{"formula": "barium zinc titanium oxide BaZnTi2O6", "sg": "No. 15", "xc": "r2SCAN", "static dielectric constant κ": 13.8}
{"formula": "In2Se3 (indium(III) selenide)", "sg": "No. 109", "xc": "r²SCAN and r²SCAN+rVV10", "static dielectric constant κ": 8.2, "measured": "In2Se3 (phase not stated): static permittivity 16.68"}
{"formula": "Ba2TaVO6", "sg": "I4/mmm", "xc": "r²SCAN+U and HSE06", "static dielectric constant κ": 28.8}
{"formula": "Sb3AsSe6", "sg": "P21/m", "xc": "r²SCAN and r²SCAN+rVV10", "static dielectric constant κ": 51.1}
{"formula": "orthorhombic zinc monoarsenide", "xc": "r2SCAN", "static dielectric constant κ": 23.0}
{"formula": "LaTaO4 (lanthanum tantalate)", "sg": "No. 13", "xc": "r2SCAN", "static dielectric constant κ": 16.7, "measured": "LaTaO4 (monoclinic P21/c): static permittivity 21.2 (ceramic, 300 K, infrared reflectivity fit)"}
{"formula": "AsClCu2O4", "sg": "No. 11", "xc": "r²SCAN and HSE06", "static dielectric constant κ": 7.7}
{"formula": "CrO5Se", "sg": "No. 2", "xc": "r²SCAN and PBEsol+U", "static dielectric constant κ": 20.7}
{"formula": "TlC3H2S", "sg": "No. 2", "xc": "r2SCAN", "static dielectric constant κ": 14.0}
{"formula": "Ge2Li4N6Sr3", "sg": "No. 12", "xc": "r2SCAN", "static dielectric constant κ": 20.8}
{"formula": "sodium dysprosium sulfide NaDyS2", "sg": "No. 166", "xc": "r2SCAN", "static dielectric constant κ": 12.7}
{"formula": "spinel magnesium indium sulfide", "xc": "r2SCAN", "static dielectric constant κ": 11.4}
{"formula": "ordered BaW0.5Mo0.5O4", "sg": "No. 82", "xc": "r2SCAN", "static dielectric constant κ": 9.1}
{"formula": "swedenborgite Be4NaO7Sb", "xc": "r2SCAN", "static dielectric constant κ": 9.8}
{"formula": "Ca2GaNbO6", "sg": "C2/m", "xc": "r2SCAN", "static dielectric constant κ": 34.3}
{"formula": "Rb2MnSe2", "sg": "Ibam", "xc": "r²SCAN+rVV10 and HSE06", "static dielectric constant κ": 6.8}
{"formula": "Sr2LuNbO6", "sg": "P21/c", "xc": "r2SCAN", "static dielectric constant κ": 31.5}
{"formula": "B2K3O6Y", "sg": "No. 58", "xc": "r2SCAN", "static dielectric constant κ": 8.9}
{"formula": "SrLaCuSe2S", "sg": "Cmcm", "xc": "r²SCAN and r²SCAN+rVV10", "static dielectric constant κ": 14.2}
{"formula": "MgCd4Se5", "sg": "I-4", "xc": "r²SCAN and r²SCAN+rVV10", "static dielectric constant κ": 9.0}
{"formula": "K7Ta(SO4)6", "sg": "R-3", "xc": "r2SCAN", "static dielectric constant κ": 7.0}
{"formula": "niobium rhodium gallium antimonide Nb2Rh2GaSb", "sg": "No. 122", "xc": "r2SCAN", "static dielectric constant κ": 31.0}
{"formula": "Ga5O14SiY3", "sg": "No. 143", "xc": "r2SCAN", "static dielectric constant κ": 24.0}
{"formula": "zirconium palladium aluminum antimonide Zr2Pd2AlSb", "sg": "No. 122", "xc": "r2SCAN", "static dielectric constant κ": 23.3}
{"formula": "As3Ca5F", "sg": "No. 140", "xc": "r2SCAN", "static dielectric constant κ": 25.2}
{"formula": "ordered Ge0.5Si0.5S2", "sg": "No. 82", "xc": "r2SCAN", "static dielectric constant κ": 7.6}
{"formula": "hexagonal gadolinium oxide", "sg": "No. 164", "xc": "PBEsol", "static dielectric constant κ": 22.5, "measured": "Gd2O3 (Ia-3): static permittivity 16"}
{"formula": "strontium palladium oxide Sr2Pd3O8", "sg": "No. 12", "xc": "r2SCAN", "static dielectric constant κ": 10.6}
{"formula": "Rb2S2 (rubidium disulfide)", "sg": "No. 71", "xc": "r²SCAN and r²SCAN+rVV10", "static dielectric constant κ": 4.6}
{"formula": "strontium oxide SrO3", "sg": "No. 41", "xc": "r2SCAN", "static dielectric constant κ": 8.9}
{"formula": "GeLaMnO5", "sg": "No. 2", "xc": "r²SCAN+U and HSE06", "static dielectric constant κ": 13.8}
{"formula": "Y2Ge2O7 (yttrium pyrogermanate)", "sg": "No. 12", "xc": "r2SCAN", "static dielectric constant κ": 14.6}